| Formula | Symmetry | Case | Theory | Remark | Result | lab value |
|---|---|---|---|---|---|---|
| tetragonal Mg2SiO4 (magnesium orthosilicate) | No. 82 | - | r²SCAN | - | magnetization M 0.0 Bohr magnetons per atom | - |
| Li2CuO2 | C2/m | - | r2SCAN+U | - | magnetization M 0.0 Bohr magnetons per atom | Li2CuO2 (Immm): saturation moment per atom = 0.198 μB (single crystal, in a saturating field, 1.45 K, pulsed-field magnetization to 60 T) |
| hexagonal AlO(NO3) | No. 169 | - | r²SCAN | - | modulus of rigidity (G) 17 GPa; tensile modulus 41 GPa | - |
| Cu2NiAlSe4 | I-4 | - | r²SCAN | - | V/N 21 A^3/atom | - |
| orthorhombic Sr2RhO5 | No. 33 | - | r²SCAN | - | site magnetic moment (max.) 1.15 μ_B; saturation magnetization 0.00 T; energetic preference for ferromagnetism over the lowest-lying alternative ordering -6 meV per magnetic atom | - |
| cubic Ta3N4 | No. 220 | - | r²SCAN | - | magnetization M 0.0 Bohr magnetons per atom | - |
| tetragonal HfMoN | No. 129 | - | PBEsol+DMFT at 600 K, paramagnetic | - | DFT+DMFT mass enhancement factor 1.06; linear specific-heat coefficient γ (DMFT, per f.u.) 2.5 mJ/(mol K²); max. local √⟨m_z²⟩ (DMFT) 1.72 μ_B; largest long-lived local moment along one axis in paramagnetic DMFT 0.08 μ_B; PM-state E_gap (DMFT) 0.0 eV | - |
| rhombohedral Rh2OS2 | No. 166 | - | r2SCAN+rVV10 | - | V/N 15 A^3/atom | - |
| hexagonal Hf2Ga2N | No. 194 | - | r²SCAN | - | density 10.24 g/cm3; energy above the lowest-energy combination of other phases 345 meV/atom; cohesive energy of the solid 5.36 eV per atom; DOS at the Fermi level 0.40 per eV per atom | - |
| monoclinic Ta2MoN5 | No. 5 | - | r²SCAN | - | magnetization M 0.0 Bohr magnetons per atom | - |
| orthorhombic CrSn2O6 | No. 31 | - | r2SCAN+U+rVV10 | the magnetic order is undecided | site magnetic moment (max.) 1.90 μ_B; saturation magnetization 0.23 T; magnitude of the spin polarisation P at the Fermi energy 100 %; energetic preference for ferromagnetism over the lowest-lying alternative ordering 0.0 meV per magnetic atom | - |
| orthorhombic Sn2Sb2O5 | No. 64 | - | r2SCAN+rVV10 | - | computed direct band gap 2.26 eV | - |
| half-Heusler ScPdBi | - | - | HSE06 | - | computed Eg 0.3 eV | - |
| trigonal SrGa2GeN4 | No. 144 | - | r²SCAN | - | density 5.78 g/cm3; energy above the lowest-energy combination of other phases 128 meV/atom; cohesive energy of the solid 4.38 eV per atom | - |
| orthorhombic ordered Rb0.5Li0.5NO3 | No. 19 | - | r²SCAN | - | modulus of rigidity (G) 8 GPa; tensile modulus 19 GPa | - |
| orthorhombic La2CoTiS5 | No. 36 | - | r2SCAN+rVV10 | - | V/N 20 A^3/atom | - |
| tetragonal AgZnBSe3 | No. 122 | - | r2SCAN+rVV10 | - | ΔHf -0.3 eV per atom | - |
| rhombohedral Zn2W3O8 | No. 160 | non-spin-polarized | r²SCAN | - | V/N 11 A^3/atom | - |
| YAu3P2 | P-3m1 | - | r2SCAN+rVV10 | - | ΔHf -0.5 eV per atom | - |
| trigonal InGaSbSe | No. 164 | - | r2SCAN+rVV10 | - | ΔHf -0.4 eV per atom | - |
| Fe3Ag | Pm-3m | - | PBEsol+DMFT at 600 K with a fixed double counting, paramagnetic | - | PM-state E_gap (DMFT) 0.0 eV; max. local √⟨m_z²⟩ (DMFT) 2.63 μ_B; largest long-lived local moment along one axis in paramagnetic DMFT 2.30 μ_B | - |
| orthorhombic MgOs2O6 | No. 34 | - | HSE06 | - | ΔHf -1.3 eV per atom | - |
| monoclinic Sr5V6O18 | No. 12 | - | r²SCAN | the magnetic order is undecided | site magnetic moment (max.) 0.59 μ_B; saturation magnetization 0.00 T; magnitude of the spin polarisation P at the Fermi energy 0.00 %; energetic preference for ferromagnetism over the lowest-lying alternative ordering -3 meV per magnetic atom | - |
| monoclinic CaNiScO4 | No. 7 | - | r2SCAN+U | the magnetic order is undecided | magnetization M 0.0 Bohr magnetons per atom | - |